Q: What does RPBE give for ScRu4B4 (I41/acd) (compare: mixture)?
A: The volume calculated with the RPBE functional is 11.49 Å^3/atom and the RPBE enthalpy of formation ΔH_f at 0 K is -0.462 eV per atom.

Q: What does RPBE give for orthorhombic Y3Cu4Si4 (Immm) (compare: mixture)?
A: The volume calculated with the RPBE functional is 17.38 Å^3/atom and the RPBE enthalpy of formation ΔH_f at 0 K is -0.628 eV per atom.

Task: estimate the RPBE result for hexagonal Os4B5 (P63/mmc) (compare: mixture).
Answer: volume calculated with the RPBE functional 10.12 Å^3/atom and RPBE enthalpy of formation ΔH_f at 0 K -0.247 eV per atom

Task: estimate the RPBE result for monoclinic Ge2SiO6 (C2) (compare: mixture).
Answer: volume calculated with the RPBE functional 14.65 Å^3/atom and RPBE enthalpy of formation ΔH_f at 0 K -1.843 eV per atom

Task: estimate the RPBE result for orthorhombic CrOBr (Pmmn) (compare: mixture).
Answer: volume calculated with the RPBE functional 22.06 Å^3/atom, RPBE enthalpy of formation ΔH_f at 0 K -1.340 eV per atom and largest atomic magnetic moment calculated with the RPBE functional 2.47 Bohr magnetons
In experiments on it, the volume is 17.40 Å³/atom (diffraction).

Task: estimate the RPBE result for cubic Nd6Cu16Al7 (Fm-3m) (compare: mixture) (remark: 4f levels left out).
Answer: volume calculated with the RPBE functional 17.75 Å^3/atom and RPBE enthalpy of formation ΔH_f at 0 K -0.317 eV per atom